DFT-PBEsol gives gamma-Si3N4 [Fd-3m, No. 227] a lowest optical phonon at the zone centre (negative if imaginary) of 309.4 cm⁻¹ and a mean electronic relative permittivity of 5.302. As measured, Si3N4 (P63/m) has an electronic permittivity of 4.
PBE+D3(BJ) gives W2S3Se [Pmm2, No. 25] (uniaxial strain ∥ [001]: -1%) a lowest optical phonon at the zone centre (negative if imaginary) of 28.15 cm⁻¹.
MACE-MPA-0 (machine-learned potential) gives Sr2MoReO6 [Fm-3m, No. 225] a lowest optical phonon at the zone centre (negative if imaginary) of -151.0 cm⁻¹.
DFT-PBEsol gives Na2RbBiI6 [Fm-3m, No. 225] a lowest optical phonon at the zone centre (negative if imaginary) of -77.03 cm⁻¹.
MACE-MPA-0 (machine-learned potential) gives Li2AuGa [F-43m, No. 216] a lowest optical phonon at the zone centre (negative if imaginary) of 118.9 cm⁻¹.
DFT-PBEsol gives MgHgZn2O4 [P3m1, No. 156] a lowest optical phonon at the zone centre (negative if imaginary) of -36.90 cm⁻¹.
GFN1-xTB (tight binding) predicts that InGaP2 [P3m1, No. 156] has a lowest optical phonon at the zone centre (negative if imaginary) of 40.63 cm⁻¹.
PET-MAD-S 1.6 (machine-learned potential) predicts that CaZn2P2 [P-3m1, No. 164] has a lowest optical phonon at the zone centre (negative if imaginary) of 93.26 cm⁻¹.